First-principles data

| Formula | Space group | System | Method | Remark | Result | experimental value |
|---|---|---|---|---|---|---|
| orthorhombic Ti2TaMoSi4 | Pmm2 | - | DFT (LDA) | doubtful: it includes the strain energy of another functional's geometry | formation energy from the elements -0.4 eV per atom | - |
| trigonal H2P2ZrO6 | P-3m1 | - | HSE06+D3 | - | calculated band-gap energy 6.2 eV | - |
| monoclinic ordered Cs0.5Rb0.5GeF3 | Pm | - | DFT-HSE06 | without LO-TO splitting | ω_max(Γ) 563 1/cm | - |
| monoclinic Cu2CdGeSe3Te | Cm | -1% uniaxial strain along [010] | DFT-PBEsol | - | lowest ω_opt(Γ) (< 0 if imaginary) 43.07 1/cm | - |
| monoclinic ordered HfS0.5Se0.5Te | Pm | - | r²SCAN+D3(BJ) | - | calculated band-gap energy 0.0 eV | - |
| cubic TiFeCoSi | F-43m | +1.5% biaxial strain in the (001) plane | MS-B86bl | - | magnetization M 0.2 μB/atom | unstrained TiFeCoSi (F-43m): saturation moment per atom 0.3108 μB (magnetometry) |
| monoclinic Rh2PtCu3 | Pm | - | DFT-HSE06 | - | V/N 13 A^3/atom | - |
| tetragonal KNaCdTe2 | I-4m2 | - | PET-OMAD-S (machine-learned potential) | without LO-TO splitting | ω_max(Γ) 211 1/cm | - |
| MgZnCdHgSe4 | I-4 | - | LAK | doubtful: it includes the strain energy of another functional's geometry | mixing enthalpy with respect to I-42m Mg2CdHgSe4 and I-42m Zn2CdHgSe4 0.945 meV atom⁻¹ | - |
| CaSeO4 | I41/amd | - | r²SCAN+rVV10 | doubtful | hole conductivity effective mass (directional harmonic mean) 3.222 m_e | - |
| LaCu4Zn2 | I4/mmm | - | rMS-RPBEl | - | DOS near E_F (about ±0.2 eV) 0.421 states/eV per atom | - |
| tetragonal Y3Hg2Ga | P4/mmm | - | DFT-PBEsol | - | bulk modulus B 73 GPa | - |